First-principles data

Al3As2Sb (I-4m2) was studied in PET-OMAD-S (machine-learned potential), where its volume equals 24.9 Å³ per atom.

hcp cadmium was studied in PET-MAD-S 1.6 (machine-learned potential) (remark: doubtful: it relaxed to a cell whose proportions differ from the given one's by over 8%), where its volume equals 22.3 Å³ per atom. As measured, it has a volume of 21.59 Å³/atom (diffraction).

Within PBEsol, Ta<sub>3</sub>V (Fm-3m, No. 225) is found to have a volume of 16.6 Å³ per atom.

Within LDA, BaZn<sub>2</sub>P<sub>2</sub> (I4/mmm, No. 139) is found to have a volume of 19.8 Å³ per atom. Measurements on BaZn2P2 (I4/mmm) find a volume of 21.37 Å³/atom (diffraction).